Simulation summary

Formula  Symmetry  System  Theory  Remark  Result  observed
CaCu6Al6  C2/m  neutral Al vacancy (site 2 of 3), 26-atom cell  HSE06 hybrid DFT  -  density of electronic states g(E) within roughly 0.4 eV on either side of the Fermi level 0.282 states/eV per atom  -
Cu$_2$Pd$_5$Ti  I4/mmm, #139  -  EAM (force field)  -  bulk modulus 147 GPa  -
Ga$_4$InP$_4$As  Cm, #8  -  PET-MAD-S 1.6 (machine-learned potential)  without LO-TO splitting  highest-frequency Γ mode without LO–TO splitting 366 1/cm  -
In$_2$Pd  Fddd, #70  (010) surface plane, 7.4 Å film  WC  doubtful: it includes the strain energy of another functional's geometry  specific surface energy 1.0 J m-2  -
Mo$_3$HfS$_4$Te$_2$Se$_2$  Cm, #8  -  DFT (PBEsol)  -  volume 21 A^3/atom  -
WPt5  R32  neutral Pt vacancy (next to 9 Pt and 3 W), 24-atom cell  LAK  -  density of electronic states g(E) within roughly 0.4 eV on either side of the Fermi level 0.775 states/eV per atom  -
Co$_6$Fe$_5$Si  Immm, #71  (001) surface plane, 11.8 Å film  HSE12s  -  workfunction 4.9 eV  -
PbCsCO$_3$F  P-6m2, #187  -  HSE06 hybrid DFT  -  theoretical widest band gap in the vicinity of the Fermi level 4.724 eV; theoretical E$_{gap}$ (HOMO-LUMO) 4.724 eV  optical gap = 4.15 eV (at an unstated temperature, by UV-visible diffuse reflectance)
SrCa2Zn2  I4/mmm  -  r²SCAN+SOC  doubtful: it includes the strain energy of another functional's geometry  formation energy -0.1 eV per atom  -
CoCrNb  Amm2, #38  V$_\text{Cr}^{×}$ (site 2 of 3), 36-atom cell  HISS  -  density of electronic states g(E) within roughly 0.4 eV on either side of the Fermi level 0.698 states/eV per atom  -
ordered In$_{0.8}$Ga$_{0.2}$Te  Immm, #71  -  DFT (PBEsol)  -  formation energy -0.3 eV per atom  -
HfZr2NbN4  R-3m  (11-20) surface, 6.4 Å film  r2SCAN meta-GGA  -  mean nearest-neighbour distance 2.148 angstrom; vertical distance between the film's topmost and bottommost nuclei 4.844 angstrom; shortest interatomic distance 2.102 angstrom  -